Calculated properties

formula; space group; system; method; remark; result; lab value
Hg6S2Se3Te; P3m1; -; r²SCAN; -; V/N 29.4 Å³ per atom; -
AgIr3Ni2; P3m1; on the lattice of RuIr3Ni2; r²SCAN; -; "density of electronic states g(E) within roughly 0.2 eV on either side of the Fermi level 0.847 states/eV per atom; spin polarisation of the electronic states near the Fermi level -10.77 %; maximum local spin moment 0.917 Bohr magnetons"; -
chalcopyrite CuInS2; I-42d; -; GGA-PBEsol; doubtful: the gap is so narrow that the bands may be crossed or inverted; calculated smallest valence-to-conduction band gap at the same k-point 0.022 eV; band gap 1.5 eV (tetragonal, direct)
B2 CuSc; Pm-3m; -; GGA-PBE; -; "ρ_calc 5.210 g/cm3; mean distance to the closest neighbouring atom 2.822 angstrom; unit-cell parameter a 3.258 angstrom; average Cu-site bond length (8 nearest neighbors) 2.822 angstrom"; a = 3.256 Å (CsCl type, 298 K)
K2O4PbTi; I-4m2; -; GGA-PBE; -; V/N 16.0 Å³ per atom; -
Al4AsP2Sb; P-42m; -; GFN1-xTB (tight binding); without LO-TO splitting; ω_max(Γ) 392 cm^-1; -
Cd5O6Sn; P31m; -; PBEsol+D3(BJ); -; density of electronic states g(E) within roughly 0.4 eV on either side of the Fermi level 0.109 states/eV per atom; -
CaO7Zn6; Imm2; -; LDA; -; enthalpy of formation -2.04 eV/atom; -
GeN2OSi; Cc; -; GGA-PBEsol; doubtful; directional harmonic mean hole mass ⟨1/mh*⟩⁻¹ 5.083 mₑ; -
O3SnZn; C2/m; at 6 GPa; PBE0@PBE; -; calculated band gap Eg 3.29 eV; O3SnZn (R-3) at ambient pressure: optical gap 3.7 eV (at an unstated temperature, by optical absorption)
Fe3Ni2; Fmmm; -; GGA-PBEsol; -; V/N 10.8 Å³ per atom; -
FeHO2; P-1; -; rSCAN; -; magnetic moment 0.00 μB per atom; -
ordered SrBr0.5I1.5; P3m1; -; SevenNet-l3i5+D3(BJ) (machine-learned potential); -; "c44 4.82 GPa; νH 0.308"; -
Co2NiSi4Ti2; P3m1; -1.5% biaxial strain in the (11-20) plane; GGA-PBEsol; -; out-of-plane strain ε⊥ for the (11-20) orientation 1.688 %; -
Sc3InN4; Pm-3m; -; MACE-MPA-0 (machine-learned potential); -; enthalpy of formation -1.39 eV/atom; -
Cd2MoO6Si; Fm-3m; -; r²SCAN; doubtful: it includes the strain energy of another functional's geometry; enthalpy of formation -1.78 eV/atom; -